DFT results

Task: estimate the DFT (r2SCAN) result for In2Ga2AsSb3 [R-3m].
Answer: density 6.819 g/cm³, mean distance to the nearest neighbour 2.832 Å, lattice constant a 4.069 Å, lattice constant c 41.24 Å and mean distance from the As site to its 6 nearest neighbours 2.828 Å

Task: estimate the hybrid DFT (HSE06) result for hexagonal TaCoIr [P6₃/mmc].
Answer: elastic Debye temperature 407.7 K

Q: What does AM05 give for orthorhombic PbMg₂ZnTe₄ [Pmm2] (in the HgMg₂ZnTe₄ lattice)?
A: The computed smallest direct gap is 1.356 eV.

Q: What does optB88-vdW give for tetragonal CoZn [P4/mmm]?
A: The density of states within about 0.2 eV of the Fermi level is 1.575 states/eV per atom, the mean Fermi velocity is 2.295 10⁵ m/s, the spin polarisation near the Fermi level is -77.53 % and the largest spin moment on one atom is 1.078 μB.

Q: What does MS-B86bl give for tetragonal Fe₂ZnSi [P4/mmm]?
A: The net magnetic moment is 0.32 μB per atom.

Task: estimate the hybrid DFT (HSE06) result for trigonal ordered Mg₀.₅Cd₀.₂₅Zn₀.₂₅O [P3m1] ((0001)-plane biaxial strain: -1.2%).
Answer: computed band gap 2.21 eV

Q: What does DFT-PBEsol give for tetragonal BaCoGa₆ [P4/mmm] (P = 10 GPa)?
A: The volume is 17.0 Å³ per atom.

Task: estimate the DFT-PBEsol result for monoclinic Ca₂RuAu₃O₆ [C2/m] (remark: doubtful).
Answer: volume 14.5 Å³ per atom

Experiment gives unstrained SiSe2 (Ibam) a volume of 28.28 Å³/atom (diffraction).
Q: What does rVV10 give for trigonal silicon(IV) selenide [P-3m1] ((0001)-plane biaxial strain: +1.5%)?
A: The volume is 22.8 Å³ per atom.

Q: What does hybrid DFT (HSE06) give for orthorhombic In₂Fe₂SbTe₃ [Imm2]?
A: The net magnetic moment is 0.91 μB per atom.

Q: What does DFT-PBEsol give for rhombohedral AgAsSeS [R3m]?
A: The formation energy is -0.09 eV per atom.

Q: What does DFT-PBEsol give for monoclinic La₂CoAg [P2₁/m] (ε_[010] = +1.5%, uniaxial)?
A: The volume is 24.1 Å³ per atom.